First-principles data

Calculations on Cu2HgSnS2Se2 in Fmm2 with MACE-MPA-0 (machine-learned potential) yield a bulk modulus of 54 GPa.

Calculations on Pb3SnTe4 in R-3m with MACE-MPA-0 (machine-learned potential) yield a C44 of 30.83 GPa, an isotropic Poisson ratio (VRH) of 0.272, a polycrystalline P-wave velocity of 2.948 km/s, a transverse wave speed cT in a polycrystalline solid of 1.649 km/s and a Debye temperature ΘD from the average sound velocity of 167.4 K.

Calculations on Li2TiF6 in P-31m with DD-PBE0 yield a calculated electronic band gap of 9.19 eV.

With PET-OMat-S (machine-learned potential), we obtain for zinc-blende MgTe (+1.6% uniaxial strain along [001]) a cell volume per atom of 34.6 Å³ per atom. Experiment gives unstrained MgTe (P63mc) a volume of 33.00 Å³/atom (diffraction).

Calculations on ordered GaP0.25Sb0.75 in Cm (-1.6% biaxial strain in the (001) plane) with optB88-vdW yield a calculated electronic band gap of 0.00 eV.

With r2SCAN, we obtain for SnSbAsO6 in P312 (remark: without LO-TO splitting) a highest phonon wavenumber at q = 0 (without LO–TO splitting) of 682 1/cm.

Calculations on WMoRhAl9 in P312 with r2SCAN yield a DOS within ~0.4 eV of EF of 0.326 states/eV per atom.

Calculations on TaZr2 in Cmmm with PBEsol yield a cell volume per atom of 20.3 Å³ per atom.